Formula	Space group	System	Method	Result	observed
KAgSe	P4/nmm	-	hybrid DFT (HSE06)	theoretical lowest direct bandgap 1.384 eV	-
BeZnS2	P-4m2	-	TASK	theoretical lowest direct bandgap 4.503 eV	-
MgZn2O3	I-4m2	+2% biaxial strain in the (001) plane, other dimensions held	RS-DDH	theoretical lowest direct bandgap 3.608 eV	MgZn2O3 (alloy, P63mc): band gap = 3.99 eV (film, optical transmission)
AgCd2AlTe4	I-42m	at p = 1.5 GPa	hybrid DFT (HSE06)	theoretical lowest direct bandgap 1.889 eV	-
BiPO4	Cmcm	-	DFT (r2SCAN)	theoretical lowest direct bandgap 4.647 eV	-
TiPtSSe3	Pm	-	HSE06+D3(BJ)	theoretical lowest direct bandgap 0.762 eV	-
Cd2HgSSe2	P3m1	-	hybrid DFT (HSE06)	theoretical lowest direct bandgap 0.882 eV; directionally averaged hole effective mass (harmonic mean) 0.208 mₑ	-
3R-WS2	R3m	-0.8% uniaxial strain along [1-100]	HLE17	theoretical lowest direct bandgap 1.865 eV	unstrained WS2 (3R, R3m): smallest direct gap = 2.06 eV (77 K, A exciton transition energy, exciton binding not added)
BeZn2S3	P3m1	-	GLLB-SC	theoretical lowest direct bandgap 4.513 eV	-
rhombohedral BiFeO3	R3c	-3% biaxial strain in the (0001) plane	hybrid DFT (HSE06)	theoretical lowest direct bandgap 3.697 eV; highest spin magnetic moment among all atomic sites 4.040 μB; elastic strain energy 23.53 meV atom⁻¹; mean biaxial stress (tension positive) -10.40 GPa	unstrained BiFeO3 (R3c): ordered moment = 3.8 μB (for Fe, approximate)
K2TlVSe4	I-42m	-1% uniaxial strain parallel to [001]	LAK	theoretical lowest direct bandgap 1.674 eV	-
In2GaAl3Sb6	P-4m2	-	DFT-PBEsol	theoretical lowest direct bandgap 0.454 eV	-
CsK3S2	P-4m2	-	DD-RSH-CAM	theoretical lowest direct bandgap 4.282 eV	-
BaMgAsBr	P4/nmm	-1% biaxial strain parallel to (110)	DD-r2SCANH+SOC	theoretical lowest direct bandgap 2.409 eV	-
NaInSeTe	I212121	-	MN12-SX	theoretical lowest direct bandgap 1.970 eV	-
YAgSe2	P2/m	-	RS-DDH	theoretical lowest direct bandgap 2.560 eV	-
YSF	P63mc	-	DSH	theoretical lowest direct bandgap 5.511 eV	-
Mg4Se3O	P-43m	with the lattice vectors of Mg4Te3O	r2SCAN0	theoretical lowest direct bandgap 2.774 eV	-
Ga4AlP4Sb	Imm2	-	hybrid DFT (HSE06)	theoretical lowest direct bandgap 1.431 eV	-
CuNbO3	C2/m	+3% biaxial strain in the (100) plane, other dimensions held	DD-RSH-CAM	theoretical lowest direct bandgap 3.185 eV	unstrained CuNbO3 (C2/m): smallest direct gap = 2.09 eV (powder, diffuse reflectance)
Mg2Pb2SeTe3	P-4m2	-	r2SCANh	theoretical lowest direct bandgap 1.973 eV	-
wurtzite GaN	-	+6.75% shear deformation between [1-100] and [11-20]	HISS	theoretical lowest direct bandgap 4.000 eV; elastic strain energy 20.20 meV atom⁻¹; shear stress τ 8.610 GPa	unstrained GaN (2H, P63mc): band gap = 3.5 eV (2 K, gap at Gamma)
Mg2LaHgP3	P63/mmc	+2.4% axial strain along [11-20] at fixed cross-section	hybrid DFT (HSE06)	theoretical lowest direct bandgap 0.449 eV; elastic strain energy 6.353 meV atom⁻¹; uniaxial stress σ (positive in tension) 3.463 GPa	-
alpha-Mg2C3	-	-	DFT-PBEsol	theoretical lowest direct bandgap 2.599 eV	-